Formula  Space group  System  Method  Remark  Volume [Å³ per atom]  measured
Sc4Pt3  R-3m  -  SevenNet-l3i5 (machine-learned potential)  -  20.3  -
Ni3Au2Bi  P-6m2  -  BEEF-vdW  -  17.8  -
CdGaAsSe  R3m  -  WC  -  25.3  -
iridium pernitride (IrN2)  P21/c  under biaxial strain of -2.4% in the (010) plane  DFT (PBEsol)  -  8.7  -
In2Ga2AsP3  R3m  P = 0.5 GPa  DFT (PBEsol)  -  23.4  -
Co2NiSi3P6  C2  -  MACE-MPA-0 (machine-learned potential)  -  16.5  -
SrMg2P2  P-3m1  -  DFT-LDA  -  22.0  -
zinc-blende Si0.5Ge0.5  -  -  DFT-LDA  -  21.1  -
PbSnSSe  R3m  P = 2 GPa  r2SCAN meta-GGA  -  26.1  -
Co4AlSi3  Im-3m  -  r2SCAN meta-GGA  -  10.6  -
BaCaPH  P63mc  -  rev-vdW-DF2  -  27.0  -
Ga2GeSe  I-42d  -  DFT (PBEsol)  -  23.6  -
Cd4SSe2Te  P-4m2  P = 6 GPa  r2SCAN meta-GGA  -  26.7  -
Ag5Sn  R32  -  r²SCAN+D3(BJ)  -  17.8  -
PbSi6C  P3m1  -  DFT-LDA  -  18.2  -
4H-zinc sulfide  -  uniaxial strain ε = +1% along [11-20]  PET-MAD-S 1.6 (machine-learned potential)  -  19.7  unstrained ZnS (4-layer polytype, P63mc): volume 19.81 Å³/atom (diffraction)
ordered Al0.25In0.75  P63/mmc  -  DFT (PBEsol)  -  23.6  -
Mg3CdPd6Si2  R3m  -  DFT (PBEsol)  -  15.8  -
BiIn2LaTe6  Cm  -  BEEF-vdW  -  37.5  -
CrB-type strontium monosilicide  -  -  DFT-LDA  -  26.0  volume 27.64 Å³/atom (diffraction)
CsAlSe3  Cc  under biaxial strain of +0.8% in the (001) plane  r2SCAN meta-GGA  doubtful: two programs disagree under PBEsol  34.3  -
TiCoS2  P-31m  -  r2SCAN meta-GGA  -  15.2  -
Ga3B3As4Sb2  P3m1  -  DFT (PBEsol)  -  19.5  -
SrYAu2Zn2  C2/m  -  SG4  -  22.3  -